PBEsol gives WNiCoCu [F-43m, #216] a wavenumber of the lowest-lying optical phonon at the Brillouin zone centre (negative if imaginary) of 174.0 cm^-1.

WC gives ZrNb2Mn [P4/mmm, #123] (uniaxial strain ε = +1.5% along [110]) a theoretical bandgap of 0.0 eV.

PBEsol predicts that Cd2SnS2Te [I4/mmm, #139] (cell parameters taken from Pb2SnS2Te) has a near-Fermi-level density of states (DOS, window half-width ≈ 0.2 eV) of 0.204 states/eV per atom.

WC predicts that Mg3YTe4 [Cmmm, #65] (+3% biaxial strain parallel to (001), zero out-of-plane strain) has a near-Fermi-level density of states (DOS, window half-width ≈ 0.2 eV) of 0.394 states/eV per atom.

HISS predicts that HfMnAu6 [C2/m, #12] has a magnetization M of 0.6 μ_B/atom.

r2SCAN+rVV10 predicts that VIr3 [I4/mmm] has a near-Fermi-level density of states (DOS, window half-width ≈ 0.2 eV) of 0.674 states/eV per atom and a mean Fermi speed of 4.349 10⁵ m/s.

PBEsol predicts that MoCo2Ni [P4/mmm, #123] has a mass density of 10.09 g/cm^3, a mean nearest-neighbour distance of 2.497 Å, a cell length a of 3.601 Å, a unit-cell parameter c of 3.461 Å and a mean bond length between the Mo site and its 12 nearest neighbours of 2.513 Å.

PBEsol gives Cd6SSeTe4 [P3m1] an average volume per atom of 32 A^3/atom.

HSE06 predicts that LaIrSbO6 [P312, #149] has a largest single-site spin moment (m_max) of 0.758 μB.

PET-MAD-S 1.6 (machine-learned potential) gives Pb3GeSe4 [Pm, #6] (P1 ordered phase) (remark: doubtful: it includes the strain energy of another functional's geometry) an energy relative to the ordered Pm structure of 2.784 meV atom⁻¹.

PBEsol gives SrMg2Rh4Si4 [I-42m, #121] (pressurized to 5 GPa) a theoretical bandgap of 0.0 eV.

r2SCAN+SOC predicts that Y4AsC2Se [P2/m, #10] has an average volume per atom of 20 A^3/atom.

MS0 gives Y2PbC [P63/mmc, #194] (cell parameters taken from Y2SnC) a near-Fermi-level density of states (DOS, window half-width ≈ 0.2 eV) of 0.339 states/eV per atom.

PET-OMat-S (machine-learned potential) gives Ca2CuFeO3Se [P4/nmm, #129] an average volume per atom of 15 A^3/atom.

rev-vdW-DF2 predicts that Li2InNiF8 [Cmmm] has a largest single-site spin moment (m_max) of 0.797 μB.

SevenNet-0 (machine-learned potential) gives LaCuO3 [R-3c] (+0.5% biaxial strain in the (0001) plane) a strain energy per atom of 0.417 meV atom⁻¹ and an average in-plane stress (tensile positive) of 1.133 GPa.

LDA predicts that Ag5GaAs [P4/mmm, #123] has a R at 589 nm of 58.79 %, an optical constant n at 589 nm of 2.022, an absorption index k at 589 nm of 3.239, an optical constant n at 193 nm of 1.071 and an absorption index k at 193 nm of 1.556.

r2SCAN+D3(BJ) gives 3R-niobium disulphide (uniaxial strain ε = +2% along [11-20]) a cell length a of 3.327 Å, a unit-cell parameter c of 18.11 Å, a mass density of 4.446 g/cm^3, a mean nearest-neighbour distance of 2.466 Å, a shortest S–X distance (X in the first shell) of 2.465 Å and a longest S–neighbour distance in the first coordination sphere of 2.483 Å. As measured, unstrained NbS2 (rhombohedral layered (3R type), R3m) has a = 3.335, c = 17.86 Å (ceramic, powder XRD). As measured, unstrained NbS2 (rhombohedral, R3m) has a density of 4.4 g/cm³ (298 K).

r²SCAN gives TiNbCd8 [P4/m] a magnetization M of 0.4 μ_B/atom.

rev-vdW-DF2 gives TePCl [P3m1, #156] a conduction-band effective mass of 0.19 m0.

GFN1-xTB (tight binding) predicts that ordered GaP0.6As0.4 [C2, #5] (under biaxial strain of -2% in the (010) plane) has a strain energy per atom of 5.948 meV atom⁻¹ and an average in-plane stress (tensile positive) of -2.122 GPa.

r²SCAN gives Pt2Pd5 [C2/m, #12] (under biaxial strain of -2% in the (001) plane) a near-Fermi-level density of states (DOS, window half-width ≈ 0.2 eV) of 1.748 states/eV per atom, a strain energy per atom of 7.110 meV atom⁻¹ and an average in-plane stress (tensile positive) of -3.956 GPa.

r²SCAN gives Ti2ZrRuN4 [P-6m2] (at 6 GPa) a near-Fermi-level density of states (DOS, window half-width ≈ 0.2 eV) of 0.701 states/eV per atom.

PBEsol predicts that AuAsO2 [C2/m] has a mass density of 8.569 g/cm^3, a mean nearest-neighbour distance of 1.914 Å, a cell length a of 12.25 Å, a unit cell dimension b of 3.061 Å, a unit-cell parameter c of 6.328 Å and a β angle of the conventional unit cell of 96.88 °.

HSE06+D3 gives WCl3Br [C2/m] a theoretical bandgap of 1.2 eV.

r²SCAN predicts that Y4CoRhPd [P2/m, #10] has a near-Fermi-level density of states (DOS, window half-width ≈ 0.4 eV) of 0.532 states/eV per atom, a Voigt–Reuss–Hill shear modulus of 32.81 GPa, a VRH Young's modulus of 86.97 GPa, a Poisson's ratio (Voigt–Reuss–Hill average) of 0.325, a longitudinal wave velocity of the polycrystalline aggregate of 4.370 km s⁻¹ and a v_t (polycrystal) of 2.223 km s⁻¹.

HSE06 predicts that TaNbV2C3 [R3m, #160] has an average volume per atom of 11 A^3/atom.

GAM predicts that As5SbS4Te5 [P3m1, #156] (remark: doubtful: it includes the strain energy of another functional's geometry) has a formation energy from the elements of 0.2 eV atom⁻¹.

HISS gives LaErLi2Si2 [P-3m1] a near-Fermi-level density of states (DOS, window half-width ≈ 0.2 eV) of 0.126 states/eV per atom, a spin polarisation in the vicinity of the Fermi level of 13.83 % and a largest single-site spin moment (m_max) of 3.033 μB.

r²SCAN predicts that KAu2AsO4 [I222, #23] (remark: without LO-TO splitting) has a highest phonon wavenumber at q = 0 (without LO–TO splitting) of 737 cm^-1.

PBEsol gives dimanganese trisulfide (Mn2S3) [R-3c, #167] a mass density of 4.746 g/cm^3, a mean nearest-neighbour distance of 2.268 Å, a cell length a of 5.675 Å, a unit-cell parameter c of 15.51 Å and a mean bond length between the S site and its 4 nearest neighbours of 2.283 Å.

r2SCANh predicts that C10H12N2O8S2 [P-1] (-2% biaxial strain in the (001) plane) has a theoretical bandgap of 4.8 eV.